Computed values

[MS-PBEl] C54 titanium disilicide, ε_biax = -2.4% in the (001) plane: V/N = 13.5 Å^3/atom [experiment: unstrained TiSi2 (Fddd): volume 14.14 Å³/atom (diffraction)]
[r2SCAN meta-GGA] As2Cu2PbSr (P-3m1): V/N = 21.9 Å^3/atom
[r2SCAN meta-GGA] lutetium hexaboride (LuB6) (Pm-3m): V/N = 9.6 Å^3/atom
[DFT (PBEsol)] CsF3Li2 (I4/mmm): V/N = 13.3 Å^3/atom
[PET-OMat-S (machine-learned potential)] lithium boronitride (Li3BN2) (P4_2/mnm), under 5 GPa pressure: V/N = 8.8 Å^3/atom [experiment: Li3BN2 (P42/mnm) at ambient pressure: volume 9.45 Å³/atom (diffraction)]
[MACE-MPA-0+D3(BJ) (machine-learned potential)] GaInN4Sc2 (P3m1), uniaxial [0001] strain of +0.8%: V/N = 13.8 Å^3/atom
[OFR2] AuClCsRb (F-43m): V/N = 33.7 Å^3/atom
[GFN1-xTB (tight binding)] ω-columbium (P6/mmm), uniaxial [1-100] strain of +1.5%: V/N = 19.8 Å^3/atom [experiment: unstrained Nb (Im-3m): volume 18.07 Å³/atom (diffraction)]
[optB88-vdW] Ba2FN (R-3m), ε_biax = +1.6% in the (0001) plane: V/N = 23.2 Å^3/atom
[r2SCAN meta-GGA] As2CdP2Sn2Zn (C2), uniaxial [001] strain of +1%: V/N = 25.4 Å^3/atom
[DFT-LDA] Al2As3Ga (I-4m2): V/N = 22.4 Å^3/atom
[DFT (PBEsol)] CaCuTeF (P4/nmm), -1.5% biaxial strain in the (001) plane: V/N = 18.1 Å^3/atom
[r2SCAN meta-GGA] Au2ReTi3 (P4/mmm): V/N = 16.4 Å^3/atom
[HSE06 hybrid DFT] Sr2Ca2As2S (I4/mmm): V/N = 30.2 Å^3/atom
[GAM] YPt4In (F-43m): V/N = 18.9 Å^3/atom
[DFT (PBEsol)] Mg6Ir2Au (P-3m1): V/N = 16.8 Å^3/atom
[HSE06 hybrid DFT] iron monoaluminide (FeAl) (Imma), ε_biax = +1% in the (001) plane (remark: doubtful: it relaxed to a cell whose proportions differ from the given one's by over 8%): V/N = 13.5 Å^3/atom [experiment: unstrained FeAl (Pm-3m): volume 12.32 Å³/atom (diffraction)]
[HSE06 hybrid DFT] Si2TaTi (Amm2): V/N = 14.8 Å^3/atom
[SevenNet-0 (machine-learned potential)] Ba3Cd2Sb4Sr (Cm): V/N = 37.4 Å^3/atom
[AM05] Ba2HfOS3 (Immm): V/N = 23.6 Å^3/atom
[r2SCAN meta-GGA] TiAu2 (P2/m): V/N = 17.2 Å^3/atom [experiment: TiAu2 (I4/mmm): volume 16.74 Å³/atom (diffraction)]
[HSE06 hybrid DFT] MoNbTa2 (F-43m): V/N = 17.2 Å^3/atom
[BLYP] AcCs2LaS3Te (Pm): V/N = 39.3 Å^3/atom
[DFT-LDA] CrIrTe (Cmcm): V/N = 19.2 Å^3/atom
[MACE-MPA-0 (machine-learned potential)] Er3InO (Pm-3m): V/N = 21.8 Å^3/atom
[MACE-MPA-0 (machine-learned potential)] As2La2O2PdZn (P-4m2): V/N = 18.4 Å^3/atom
[TM] Ba2SeTe (P4/mmm): V/N = 39.5 Å^3/atom
[OFR2] AgPdY2 (P4/mmm): V/N = 22.0 Å^3/atom
[PET-MAD-S 1.6+D3(BJ) (machine-learned potential)] 1T-HfSe2 (P-3m1): V/N = 25.1 Å^3/atom
[HISS+SOC] GaNb6Pt (Pm-3): V/N = 17.0 Å^3/atom
[DFT (PBEsol)] Al3V2Zn3 (C222): V/N = 14.1 Å^3/atom
[DFT (PBEsol)] CuKSe (Cmcm): V/N = 33.4 Å^3/atom [experiment: CuKSe (P63/mmc): volume 24.06 Å³/atom (diffraction)]